DFT results

TiIr<sub>2</sub>Ga in No. 139, -1% [001] uniaxial strain by DFT-r2SCAN -> volume 14.3 Å³/atom
Ag<sub>2</sub>CuSn in No. 123 by PET-OMat-S (machine-learned potential) -> volume 17.9 Å³/atom
GeS2 in I-42d, +1% biaxial strain in the (100) plane by DFT-HSE06 -> volume 25.0 Å³/atom [observed: unstrained GeS2 (I-42d): volume = 22.88 Å³/atom (diffraction)]
C<sub>5</sub>H<sub>5</sub>Cl<sub>3</sub>Zr in No. 11, at a pressure of 1.5 GPa by r2SCAN+D3(BJ)-ATM -> volume 13.5 Å³/atom
ScMnAl in No. 74 by DFT-PBEsol -> volume 15.7 Å³/atom
BaPbSn<sub>2</sub>O<sub>6</sub> in No. 155 by DFT-r2SCAN -> volume 13.9 Å³/atom
Ni<sub>4</sub>Au<sub>2</sub>CuAgPb<sub>8</sub> in No. 12 by DFT-r2SCAN -> volume 21.2 Å³/atom
inverse spinel magnesium orthotitanate in No. 74, (001) in-plane biaxial strain of +3% by DFT-PBEsol -> volume 10.9 Å³/atom
BaZrAs<sub>2</sub> in No. 194, (10-10) in-plane biaxial strain of -1% by DFT-r2SCAN -> volume 26.5 Å³/atom
Sr2TaNbN2O4 in P4cc, at 7.5 GPa by DFT-PBEsol -> volume 12.5 Å³/atom
ordered SnS<sub>0.2</sub>Se<sub>0.8</sub> in No. 87 by DFT-r2SCAN -> volume 26.7 Å³/atom
KH<sub>2</sub>PO<sub>3</sub>S in No. 8 by PET-OMat-S (machine-learned potential) -> volume 15.1 Å³/atom [observed: volume = 14.40 Å³/atom (293 K, diffraction)]